First-principles data

r2SCAN gives NaMgBiO₄ (#82) (P = 20 GPa) (remark: without LO-TO splitting) a highest phonon wavenumber at q = 0 (without LO–TO splitting) of 671 cm⁻¹.

HSE06 gives CrB-type YSi (Cmcm) (-4.5% uniaxial strain along [010], other dimensions held) (remark: without LO-TO splitting) a highest phonon wavenumber at q = 0 (without LO–TO splitting) of 380 cm⁻¹.

r2SCAN gives BaCa₃Zn₄Ge₄ (#12) (remark: without LO-TO splitting) a highest phonon wavenumber at q = 0 (without LO–TO splitting) of 235 cm⁻¹.

rev-vdW-DF2 gives ZrPtGa (P63/mmc) (remark: without LO-TO splitting) a highest phonon wavenumber at q = 0 (without LO–TO splitting) of 252 cm⁻¹.

PET-OMat-S (machine-learned potential) predicts that HfZrCSb (#187) (remark: without LO-TO splitting) has a highest phonon wavenumber at q = 0 (without LO–TO splitting) of 545 cm⁻¹.

r2SCAN gives MgZn₃S₂Se₂ (#160) (uniaxial strain ∥ [0001]: +0.5%) (remark: without LO-TO splitting) a highest phonon wavenumber at q = 0 (without LO–TO splitting) of 378 cm⁻¹.

PBEsol gives CdZnSnO₄ (#74) (remark: without LO-TO splitting) a highest phonon wavenumber at q = 0 (without LO–TO splitting) of 585 cm⁻¹.

GFN1-xTB (tight binding) predicts that TaWMo2S8 (P3m1) (+1.5% biaxial strain in the (0001) plane) (remark: doubtful: it relaxed to a cell whose proportions differ from the given one's by over 8%; without LO-TO splitting) has a highest phonon wavenumber at q = 0 (without LO–TO splitting) of 429 cm⁻¹.

HSE06 gives BaMgIn3 (I-4m2) (+1% biaxial strain in the (001) plane) (remark: without LO-TO splitting) a highest phonon wavenumber at q = 0 (without LO–TO splitting) of 188 cm⁻¹.

r2SCAN predicts that rhombohedral aluminium carbide (#166) (remark: without LO-TO splitting) has a highest phonon wavenumber at q = 0 (without LO–TO splitting) of 883 cm⁻¹. When it is measured, the highest zone-centre phonon is 864.4 cm⁻¹ (powder, Raman).

SevenNet-l3i5 (machine-learned potential) gives RuAl₂ (#225) (remark: without LO-TO splitting) a highest phonon wavenumber at q = 0 (without LO–TO splitting) of 251 cm⁻¹.

r2SCAN gives beta-hafnium molybdate (#15) (uniaxial strain ∥ [100]: -1.5%) (remark: without LO-TO splitting) a highest phonon wavenumber at q = 0 (without LO–TO splitting) of 1029 cm⁻¹.

r2SCAN gives antiperovskite Sc₃InN (-3.6% [110] uniaxial strain, lateral dimensions fixed) (remark: without LO-TO splitting) a highest phonon wavenumber at q = 0 (without LO–TO splitting) of 528 cm⁻¹.

PBEsol gives InAl₄PAs₄ (#160) (uniaxial strain ∥ [0001]: +1.5%) (remark: without LO-TO splitting) a highest phonon wavenumber at q = 0 (without LO–TO splitting) of 420 cm⁻¹.

HSE06 predicts that CsHHfF6 (P1) (remark: without LO-TO splitting) has a highest phonon wavenumber at q = 0 (without LO–TO splitting) of 1538 cm⁻¹.

CHGNet 0.3.0 (machine-learned potential) gives In3AlP4 (Pm) (remark: without LO-TO splitting) a highest phonon wavenumber at q = 0 (without LO–TO splitting) of 296 cm⁻¹.

MACE-MPA-0 (machine-learned potential) gives CsKRb₂Ag₄Te₄ (#107) (remark: without LO-TO splitting) a highest phonon wavenumber at q = 0 (without LO–TO splitting) of 123 cm⁻¹.

PET-OMat-S (machine-learned potential) predicts that CoIrSi4 (R-3m) (remark: without LO-TO splitting) has a highest phonon wavenumber at q = 0 (without LO–TO splitting) of 345 cm⁻¹.

PBEsol predicts that HfV₂N (#129) (remark: without LO-TO splitting) has a highest phonon wavenumber at q = 0 (without LO–TO splitting) of 548 cm⁻¹.

WC predicts that Ca₃Cu₂Zn₂P₄ (#164) (remark: without LO-TO splitting) has a highest phonon wavenumber at q = 0 (without LO–TO splitting) of 324 cm⁻¹.

PET-OMat-S+D3(BJ) (machine-learned potential) gives HgCd₅S₃Se₃ (#156) (remark: without LO-TO splitting) a highest phonon wavenumber at q = 0 (without LO–TO splitting) of 282 cm⁻¹.

SevenNet-0 (machine-learned potential) predicts that Hf₂GeN (#194) (remark: without LO-TO splitting) has a highest phonon wavenumber at q = 0 (without LO–TO splitting) of 410 cm⁻¹.

PBEsol gives Hf₂GaBi₃ (#115) ((001)-plane biaxial strain: -4.5%) (remark: without LO-TO splitting) a highest phonon wavenumber at q = 0 (without LO–TO splitting) of 218 cm⁻¹.

HSEsol predicts that MgLa₂Y (#123) (remark: without LO-TO splitting) has a highest phonon wavenumber at q = 0 (without LO–TO splitting) of 189 cm⁻¹.

PBEsol gives NbVMn₂ (#225) (remark: without LO-TO splitting) a highest phonon wavenumber at q = 0 (without LO–TO splitting) of 280 cm⁻¹.

PET-MAD-S 1.6 (machine-learned potential) predicts that NaCuF2 (P63/mmc) (remark: without LO-TO splitting) has a highest phonon wavenumber at q = 0 (without LO–TO splitting) of 349 cm⁻¹.

PBEsol gives K₂RbBiF₆ (#146) (remark: without LO-TO splitting) a highest phonon wavenumber at q = 0 (without LO–TO splitting) of 417 cm⁻¹.

HSE06 gives BaRhCoP2 (I-4m2) (remark: without LO-TO splitting) a highest phonon wavenumber at q = 0 (without LO–TO splitting) of 415 cm⁻¹.

PBEsol gives ScRuGa₅ (#123) (remark: without LO-TO splitting) a highest phonon wavenumber at q = 0 (without LO–TO splitting) of 277 cm⁻¹.

PET-MAD-S 1.6 (machine-learned potential) gives NaLiSn2Br6 (R3) (remark: without LO-TO splitting) a highest phonon wavenumber at q = 0 (without LO–TO splitting) of 212 cm⁻¹.

HSE06 gives La2CoGe (R3m) (remark: without LO-TO splitting) a highest phonon wavenumber at q = 0 (without LO–TO splitting) of 237 cm⁻¹.

r²SCAN+D3(BJ) predicts that WSSe (#160) (+1.5% biaxial strain in (0001), no Poisson relaxation) (remark: without LO-TO splitting) has a highest phonon wavenumber at q = 0 (without LO–TO splitting) of 417 cm⁻¹. Experimentally, WSSe (P3m1) has a highest zone-centre phonon of 422 cm⁻¹ (film, 1 layer, 10 K, Raman).